1. w-indium mononitride, -4.5% (101̄0) biaxial strain: PET-OMat-S (machine-learned potential) cell volume per atom 15.3 A^3/atom [lab value: unstrained InN (P63mc): volume = 15.39 Å³/atom (diffraction)]
2. InGa₃Se₄ (P3m1), -1.5% (0001) biaxial strain: SevenNet-l3i5+D3(BJ) (machine-learned potential) cell volume per atom 25.2 A^3/atom
3. LuGa2AlO6 (R3): revTPSS calculated E_gap 3.37 eV
4. TaNb2WO8 (Cmm2): GGA-PBE electronic density of states near the Fermi level (within about 0.4 eV) 0.411 states/eV per atom
5. ReSeTe (P6̄m2): PBE+D3(BJ) formation enthalpy 0.07 eV per atom
6. Co3PtTe4 (P2/m): GGA-PBE calculated E_gap 0.00 eV
7. W₄Cr₃ (C2/m): GGA-PBEsol formation enthalpy 0.12 eV per atom
8. SrHgBi (P63/mmc): GGA-PBEsol calculated E_gap 0.00 eV